DFT results

Mg2Hg2Se3S (Pm) / SevenNet-0 (machine-learned potential) / volume 28.0 Å³ per atom
NaPdTl2F6 (I4/mmm) / PBEsol / formation energy -1.73 eV per atom
MgMn4S3Se2 (R3m) / HSE12 (remark: not the ground state) / magnetic moment 2.00 μB per atom
Ca2NiZn2 (Immm) / PBEsol / density 4.366 g/cm³ / mean distance to the nearest neighbour 2.709 Å / lattice constant a 4.253 Å / lattice constant b 5.194 Å / lattice constant c 9.283 Å / mean distance from the Ni site to its 4 nearest neighbours 2.469 Å
Bi2GeO5 (Cmc21), +2% biaxial strain in the (100) plane / TM / calculated band gap 2.39 eV; vs observed: Bi2GeO5 (orthorhombic, Cmc21): optical gap = 3.35 eV (powder, nanostructure, from absorption edge near 370 nm, nanosheet microflowers, UV-vis diffuse reflectance)
Pb2ZnSeTe2 (I4/mmm) / r2SCAN / density 7.204 g/cm³ / mean distance to the nearest neighbour 2.691 Å / lattice constant a 4.576 Å / lattice constant c 17.91 Å / mean distance from the Zn site to its 6 nearest neighbours 3.027 Å
K2NaYCl6 (R-3) / HSE06 / onset of strong absorption (10 per μm) 6.939 eV / reflectance at 589 nm 5.617 % / refractive index at 589 nm 1.621 / extinction coefficient at 589 nm 0.000 / refractive index at 193 nm 2.001 / extinction coefficient at 193 nm 0.000
CGeSi3 (C2/m) / MACE-MPA-0 (machine-learned potential) (remark: without LO-TO splitting) / highest zone-center phonon 740 cm⁻¹
CuPN2 (I-42d), -0.8% biaxial strain in the (100) plane / PBEsol / volume 9.5 Å³ per atom
lead metastannate (PbSnO3) (C2/m), -1.5% biaxial strain in the (001) plane / HSE06 / calculated smallest direct gap 3.007 eV; vs observed: unstrained PbSnO3 (Fd-3m): band gap = 2.8 eV (powder, UV-vis diffuse reflectance)
Ba3Te2O9 (R-3m) / PBEsol / shear modulus (Hill average) 56.63 GPa / Young's modulus (Hill average) 143.0 GPa / elastic constant C11 202.5 GPa / elastic constant C12 62.29 GPa / elastic constant C13 56.89 GPa
NbB2 (P63/mmc), on the lattice of WB2 / PBEsol+DMFT / largest lasting moment of a d shell in the paramagnet 0.000 μB / largest instantaneous moment of a d shell 1.676 μB / mass enhancement of the quasiparticles 1.051
Ni2CuS6 (C2/m) / r²SCAN+D3(BJ) / mean distance from the S site to its 3 nearest neighbours 2.240 Å
Sr2Ni3ZnGe4 (P-4m2), on the lattice of Sr2Pt3ZnGe4 / PBEsol / density of states within about 0.2 eV of the Fermi level 0.544 states/eV per atom
CdI2-type tin(IV) selenide / LDA (remark: doubtful: it relaxed to a cell whose proportions differ from the given one's by over 8%) / bulk modulus 47 GPa
Zr2MoAu (P4/mmm) / MACE-MPA-0 (machine-learned potential) / elastic constant C44 41.77 GPa / Poisson's ratio (Hill average) 0.337 / longitudinal speed of sound in a polycrystal 4.305 km/s / transverse speed of sound in a polycrystal 2.136 km/s / elastic Debye temperature 266.4 K